bcc tantalum was studied in MS-B86bl, where its cell volume per atom equals 17.8 Å³/atom. In experiments on it, the volume is 18.06 Å³/atom (diffraction).
BeCdSn2SbAs3 [Cm] was studied in r²SCAN, where its cell volume per atom equals 26.5 Å³/atom.
Ni$_2$RhCo$_3$Al$_2$ [Fmmm] was studied in PET-OMat-S (machine-learned potential), where its cell volume per atom equals 11.9 Å³/atom.
AuNb$_7$ [P4/mmm] was studied in rev-vdW-DF2, where its cell volume per atom equals 17.9 Å³/atom.
Within HSE06, SnGe$_5$C$_2$ [Cmm2] (under 4 GPa pressure) is found to have a cell volume per atom of 17.4 Å³/atom.
Within BLYP, Mg$_2$SiO$_4$ (magnesium orthosilicate) [Cmc2$_1$] is found to have a cell volume per atom of 9.3 Å³/atom. As measured, Mg2SiO4 (Pnma) has a volume of 10.34 Å³/atom (diffraction).
Within PET-OMAD-S (machine-learned potential), Ga4AlInAs2Sb4 [C2] is found to have a cell volume per atom of 27.5 Å³/atom.
Sn$_2$Ge$_3$S$_2$Se$_3$ [R3m] was studied in PBEsol (remark: doubtful: it relaxed to a cell whose proportions differ from the given one's by over 8%), where its cell volume per atom equals 22.5 Å³/atom.
Within PET-OMat-S (machine-learned potential), PbMg$_2$GeN$_4$ [Pmn2$_1$] is found to have a cell volume per atom of 13.7 Å³/atom.
CuAuSn [P4/nmm] was studied in PBEsol, where its cell volume per atom equals 19.0 Å³/atom.
MoTi$_4$ [R$\bar{3}$m] was studied in LAK, where its cell volume per atom equals 17.5 Å³/atom.
Within r²SCAN, NiMo$_3$Ta$_2$ [R$\bar{3}$m] is found to have a cell volume per atom of 15.8 Å³/atom.
Within rVV10, SbBr$_3$ (antimony tribromide) [P$\bar{1}$] is found to have a cell volume per atom of 34.2 Å³/atom. Measurements on SbBr3 (P212121) find a volume of 34.39 Å³/atom (diffraction).
Within MS0, Pt$_2$GeSi [Pmn2$_1$] is found to have a cell volume per atom of 15.3 Å³/atom.
Within rMS-RPBEl, Ga$_2$ZnPtBa [I$\bar{4}$m2] is found to have a cell volume per atom of 22.1 Å³/atom.
Within r²SCAN, InGaZnO$_4$ (IGZO) [R3m] is found to have a cell volume per atom of 11.6 Å³/atom.
Within SevenNet-l3i5 (machine-learned potential), PbSnSeTe [Pmm2] is found to have a cell volume per atom of 32.7 Å³/atom.
kesterite SnZnAgCuS$_4$ was studied in GAM, where its cell volume per atom equals 22.9 Å³/atom.
Within r²SCAN, Al$_5$P$_3$Sb$_2$ [R3m] (-4.5% biaxial strain parallel to (10$\bar{1}$0)) is found to have a cell volume per atom of 22.5 Å³/atom.
Within HSE06, Cu2GeSTe2 [Imm2] (+1.5% uniaxial strain along [001]) is found to have a cell volume per atom of 24.1 Å³/atom.
Within TM, AlRu$_2$Si [Fm$\bar{3}$m] is found to have a cell volume per atom of 12.6 Å³/atom.
Within HSE06, SnMgPb$_3$S$_5$ [R3m] is found to have a cell volume per atom of 24.3 Å³/atom.
TlK$_3$F$_4$ [Pm$\bar{3}$m] was studied in PBEsol, where its cell volume per atom equals 19.4 Å³/atom.
Within r²SCAN, BaAlSn [P-6m2] is found to have a cell volume per atom of 32.6 Å³/atom.
Within mBEEF, GaSrN [P4/nmm] (-3% strain applied along the [100] axis) is found to have a cell volume per atom of 18.8 Å³/atom.
B20 cobalt monosilicide (+2.4% strain applied along the [110] axis) was studied in PET-OMat-S (machine-learned potential), where its cell volume per atom equals 11.0 Å³/atom.
Within r2SCAN+rVV10, CuRu$_2$ [I4/mmm] is found to have a cell volume per atom of 12.9 Å³/atom.
Within MACE-MPA-0 (machine-learned potential), CaNb$_2$O$_6$ (calcium metaniobate) [C2/m] is found to have a cell volume per atom of 14.4 Å³/atom. As measured, CaNb2O6 (Pbcn) has a volume of 12.41 Å³/atom (diffraction).
SnCo$_8$ [I4/mmm] was studied in PET-OMat-S (machine-learned potential), where its cell volume per atom equals 11.8 Å³/atom.
Within PBEsol, Ti2Pt2Ni2InAl [P-4m2] (+0.5% uniaxial strain along [001]) is found to have a cell volume per atom of 14.5 Å³/atom.
IrSnTe [P21/c] was studied in PBEsol, where its cell volume per atom equals 22.2 Å³/atom.
zinc-blende indium phosphide [F$\bar{4}$3m] was studied in TM, where its cell volume per atom equals 25.4 Å³/atom. In the lab, InP (F-43m) shows a volume of 25.03 Å³/atom (diffraction).